Computed values

With DFT-r2SCAN, we obtain for Cu2ZnSiS2Te2 in Fmm2 a mean atomic volume of 22.0 Å3/atom.

Calculations on Sr2TiSnO6 in Fm-3m with DFT-PBEsol yield a formation energy from the elements of -2.78 eV per atom.

Calculations on a (100)-oriented film of AuIn8Bi2 (≈8-Å-thick layer, indices in the ordered crystal's lattice basis) with PBEsol+D3(BJ) yield an electron work function of 3.76 eV.

Calculations on a neutral Zn vacancy in Mg3Zn2Sn in P4/mmm (54-atom cell) with DFT-r2SCAN yield an average nearest-neighbor outward relaxation at the defect site of -0.018 Å and a maximum displacement of a host atom from its unrelaxed position of 0.170 Å.

With DFT-HSE06, we obtain for a (10-10)-oriented film of TaW6 (approx. thickness: 10 Å, orientation: {541} (parent cubic basis)) an electron work function of 4.62 eV.

Calculations on a substitutional Co impurity at the Ta site in hexagonal ditantalum nitride in P-31m, no. 162 (1 of 18 replaced) with PET-OMat-S (machine-learned potential) yield a ΔE_sub of 2.38 eV.

With DFT-PBEsol, we obtain for the (110) surface of CaSc4Ga5 in P4/mmm, no. 123 (4.8 Å thin film) an E_surf of 1.16 J m⁻².

With DFT-r2SCAN, we obtain for half-Heusler HoAuPb a mean atomic volume of 26.8 Å3/atom. In the lab, it shows a volume of 25.27 Å³/atom (diffraction).